[PET-OMAD-S (machine-learned potential)] CaTi2Ga4 (space group I4/mmm) (remark: without LO-TO splitting): top optical phonon = 276 cm-1
[HSE06+D3(BJ)] SiGeS2Se2 (space group P21): bulk modulus = 19 GPa
[DFT-HSE06] Mg2PtO4 (space group Imma): calculated band gap = 2.90 eV
[HISS] ZrNbAs (space group I4/mmm): volume = 18.1 Å³/atom
[rVV10] C2F6O3 (space group P-1), under 3 GPa (remark: without LO-TO splitting): top optical phonon = 1205 cm-1
[PET-MAD-S 1.6 (machine-learned potential)] stannite Cu2CdSnTe4, ε_[100] = +1.5%, uniaxial (remark: without LO-TO splitting): top optical phonon = 180 cm-1; vs experiment: unstrained Cu2CdSnTe4 (I-42m): highest zone-centre phonon = 196 cm⁻¹ (powder, Raman)
[DFT-PBEsol] Sc2NbB6 (space group P6/mmm): elastic constant C33 = 430.9 GPa, elastic constant C44 = 251.1 GPa, Poisson's ratio (Hill average) = 0.119, longitudinal speed of sound in a polycrystal = 10.74 km/s, transverse speed of sound in a polycrystal = 7.066 km/s, elastic Debye temperature = 1090 K
[MACE-MPA-0 (machine-learned potential)] La2Mn2O3Te2 (space group I4/mmm), -2.4% biaxial strain parallel to (100), zero out-of-plane strain: lowest optical phonon at the zone centre (negative if imaginary) = 82.58 cm⁻¹
[DFT-HSE06] YHfPtPd (space group F-43m): lowest optical phonon at the zone centre (negative if imaginary) = 16.87 cm⁻¹
[DD-RSH-CAM] Hf3SnO8 (space group P-43m): calculated band gap = 6.76 eV
[DFT-r2SCAN] YAgS2 (space group P-3m1): volume = 21.6 Å³/atom
[DFT (LDA)] Zr3Ti6C2N (space group C2/m) (remark: doubtful: it includes the strain energy of another functional's geometry): energy of mixing from ZrTi2N and ZrTi2C in the Cmmm structure = -3.259 meV/atom
[PET-OMAD-S (machine-learned potential)] Ta4WMoPt2 (space group Amm2): volume = 16.4 Å³/atom
[AM05] Ca2AuO2Br (space group R-3m), -1.5% equibiaxial strain in (0001): volume = 19.3 Å³/atom
[HSE06+D3(BJ)] Hf3SnSe6Te2 (space group P2/m): density of states within about 0.4 eV of the Fermi level = 0.112 states/eV per atom
[PET-OMAD-S (machine-learned potential)] Bi2O2Se (space group I4/mmm): mean lattice thermal conductivity at 300 K = 2.540 W/(m K), lattice thermal conductivity across the c axis at 300 K = 3.056 W/(m K), lattice thermal conductivity along the c axis at 300 K = 1.509 W/(m K), mean lattice thermal conductivity at 300 K with a single isotope of each element = 2.558 W/(m K); vs experiment: thermal conductivity = 1 W/(m K) (polycrystal, 295 K, measured total), thermal conductivity = 1.74 W/(m K) (single crystal, in the basal plane, 300 K, frequency-domain thermoreflectance), thermal conductivity = 0.92 W/(m K) (single crystal, along c, 300 K, frequency-domain thermoreflectance)